Simulation summary

According to r2SCAN+D3(BJ), Zn3Ga3Te2SeI3 (P31m, #157) has a CBM effective mass of 0.16 m_0.
At the PET-MAD-S 1.6 (machine-learned potential) level, Mg3HgS4 (P-43m) (at 2 GPa) shows an orientation-averaged phonon thermal conductivity at 300 K of 5.303 W/mK and an average κ_L at 300 K (isotopically pure) of 5.417 W/mK.
At the vdW-DF3-opt1 level, chalcopyrite GaAlAs2 (I-42d, #122) shows a volume per atom of 23.0 A^3/atom.
According to DFT-r2SCAN, Mg2Zn4Se5Te (P3m1) has a formation energy per atom of -0.98 eV atom⁻¹.
According to LDA (VWN), BaZn4Si3 (P4/mmm, #123) has an average DOS within approximately ±0.2 eV of the Fermi level of 0.235 states/eV per atom.
At the rVV10 level, Hf2SSe3 (P-1, #2) shows a wavenumber of the lowest-lying optical phonon at the Brillouin zone centre (negative if imaginary) of 46.60 cm⁻¹.
At the DD-RSH-CAM level, Li2GeSe3 (Imm2, #44) (ε_biax = +2% in the (001) plane) shows a calculated bandgap energy of 2.12 eV.
At the HISS+SOC level, In4As2NP (Cm) (+2% uniaxial strain along [001]) shows an E_strain of 2.932 meV atom⁻¹ and a uniaxial stress (tension positive) of 1.949 GPa.
According to DFT-r2SCAN, La2PtTe (R-3m, #166) has a wavenumber of the lowest-lying optical phonon at the Brillouin zone centre (negative if imaginary) of 69.57 cm⁻¹.
At the GAM level, chalcopyrite MgSiN2 (I-42d, #122) (+3% uniaxial strain parallel to [110]) shows an E_strain of 5.918 meV atom⁻¹ and a uniaxial stress (tension positive) of 5.937 GPa.
According to optB88-vdW, Ta2PtPd (Cmmm) (+0.5% biaxial strain in the (001) plane) has a wavenumber of the lowest-lying optical phonon at the Brillouin zone centre (negative if imaginary) of 60.73 cm⁻¹.
At the SCAN+rVV10 level, BiSb3Te6 (Cm, #8) shows a volume per atom of 33.7 A^3/atom.
According to SevenNet-l3i5 (machine-learned potential), AgNi7 (P4/mmm) has a bulk modulus K of 183 GPa.
At the DFT-PBEsol level, HfSnSi2O8 (I-4m2, #119) shows a Debye temperature Θ_D from the average sound velocity of 600.1 K.
At the DFT-r2SCAN level, Sn5Ge2Si3 (Imm2, #44) shows a formation energy per atom of 0.13 eV atom⁻¹.
According to DFT-r2SCAN, Zn5Se4Te (R3m, #160) has a volume per atom of 23.9 A^3/atom.
At the DFT-HSE06 level, LuTl2InCl6 (R3, #146) shows a wavenumber of the lowest-lying optical phonon at the Brillouin zone centre (negative if imaginary) of 29.67 cm⁻¹.
At the DFT-PBEsol level, Rh10SnPb (C2/m, #12) (-2% uniaxial strain parallel to [100]) (remark: without LO-TO splitting) shows an ω_max(Γ) of 237 cm⁻¹.
At the DFT-r2SCAN level, CrB-type NbB (Cmcm, #63) shows a formation energy per atom of -0.85 eV atom⁻¹.
According to optB88-vdW, Nb8Ni3Ru (C2/m, #12) (ε_biax = -2% in the (001) plane) has an average DOS within approximately ±0.4 eV of the Fermi level of 0.997 states/eV per atom.
At the DFT-PBEsol level, TaRh (P4/mmm, #123) shows an average DOS within approximately ±0.2 eV of the Fermi level of 0.743 states/eV per atom, a Fermi velocity averaged over the Fermi surface of 6.265 10⁵ m/s, a G_Hill of 95.25 GPa, a Young's modulus (Voigt–Reuss–Hill average) of 254.9 GPa, a C11 of 429.0 GPa and a C12 of 149.7 GPa.
At the mBEEF level, Ac2NTeI (C2/m, #12) shows a CBM effective mass of 0.44 m_0.
In experiments on Ti2Cd (I4/mmm), the volume is 18.36 Å³/atom (diffraction). According to MS-B86bl, Ti2Cd (C2/m, #12) has a volume per atom of 18.2 A^3/atom.
At the PET-OMAD-S (machine-learned potential) level, Ga3B2P3Sb2 (R3m, #160) (ε_biax = +1% in the (0001) plane) shows a volume per atom of 19.4 A^3/atom.
At the r2SCAN+SOC level, BaSr2ZrAl2O9 (P-3m1, #164) shows a volume per atom of 12.3 A^3/atom.
According to DFT-HSE06, TaNb4Mo (Cmmm, #65) (+1% uniaxial strain parallel to [100]) has a volume per atom of 17.5 A^3/atom.
At the rVV10 level, Ga7AlS8 (P3m1) (-1% uniaxial strain along [11-20]) shows a calculated bandgap energy of 1.29 eV.
At the HSE12s level, Mg4GeSe3S2 (Cm) shows a calculated lowest direct band-gap energy E_dir of 1.702 eV.
According to DFT-PBEsol, Cd2Mg2SSe3 (P3m1) has a bulk modulus K of 52 GPa.
At the DFT-PBEsol level, SrBi2HfO6 (R3) shows a calculated lowest direct band-gap energy E_dir of 3.111 eV.
At the PET-MAD-S 1.6 (machine-learned potential) level, Mo4AlGeC2 (P-6m2, #187) shows a formation energy per atom of -0.14 eV atom⁻¹.
According to HSE12, Hf3ZrV4Ge4 (I4mm, #107) has a volume per atom of 16.4 A^3/atom.